Calculated properties

Crystal & Space group & Theory & Result & experiment \\
\hline
Cs$_2$O$_{12}$TeW$_3$ & P6$_3$, hexagonal & PBE+D3 & cell volume per atom 16.4 Å³ per atom & volume 16.03 Å³/atom (296 K, diffraction) \\
defect chalcopyrite CdIn2Te4 & I-4 & BLYP & length of lattice vector a 6.614 angstrom; cell length c 13.069 angstrom & a = 6.205, c = 12.4 Å (thiogallate) \\
rutile-type cobalt fluoride & - & PBE0 & calculated band gap E$_g$ 5.85 eV & - \\
Li2GeO3 & Cmc21 & DFT (PBEsol) & total (electronic + ionic) dielectric constant 6.8 & static permittivity 9.5 \\
A15 niobium-germanium & Pm-3n, cubic & r2SCANh & length of lattice vector a 5.137 angstrom & a = 5.168 Å (cubic, X-ray diffraction) \\
Ag$_2$Cs$_2$S$_4$Ti & P4$_2$/mcm, tetragonal & DFT (PBEsol) & length of lattice vector a 5.933 angstrom; cell length c 13.601 angstrom & a = 6.024, c = 13.566 Å (153 K, X-ray diffraction) \\
szomolnokite (FeSO$_4$·H$_2$O) & C2/c, monoclinic & PBE0 & isotropic shear modulus 25.3 GPa; aggregate Young's modulus 64.5 GPa; orientation-averaged Poisson's ratio 0.277; second-order elastic constant C$_{11}$ 119 GPa; second-order elastic constant C$_{12}$ 56.1 GPa; second-order elastic constant C$_{13}$ 29.9 GPa & - \\
Na$_3$Li(SO$_4$)$_2$·6H$_2$O & R3c, rhombohedral & PBE0 & calculated band gap E$_g$ 7.78 eV & - \\
LaRh & Cmcm, orthorhombic & BLYP & formation energy from the elements -0.90 eV per atom & formation enthalpy -113 kJ/mol (298 K, high temperature calorimetry) \\
gadolinium hexaboride & Pm-3m, cubic & LAK & compression modulus 179 GPa & bulk modulus 190 GPa (single crystal, 298 K, X-ray compression) \\
rutile iron(II) fluoride & - & MS2 & second-order elastic constant C$_{33}$ 172 GPa; second-order elastic constant C$_{44}$ 33.4 GPa; second-order elastic constant C$_{66}$ 76.8 GPa & C33 184 GPa (1.5 K) \\
Cd4P2I3 & Pbca & AM05 & length of lattice vector a 12.536 angstrom; lattice parameter b 13.045 angstrom; cell length c 12.674 angstrom & a = 12.654, b = 12.89, c = 12.725 Å (diffraction, on the paper's own axes) \\
BaHo2ZnO5 & Pnma & r2SCAN0 & cell volume per atom 13.4 Å³ per atom & volume 13.85 Å³/atom (diffraction) \\
KCN & Pmmn & HSEsol & compression modulus 17 GPa & KCN (cubic, Fm-3m): bulk modulus 14.3 GPa (single crystal, 298 K, derived from single-crystal elastic constants) \\
X2-Y2SiO5 & C2/c & DFT (r2SCAN) & formation energy from the elements -3.66 eV per atom & formation enthalpy -2868 kJ/mol (high-temperature drop solution calorimetry) \\
monoclinic indium niobate & - & hybrid DFT (HSE06) & calculated band gap E$_g$ 4.86 eV & - \\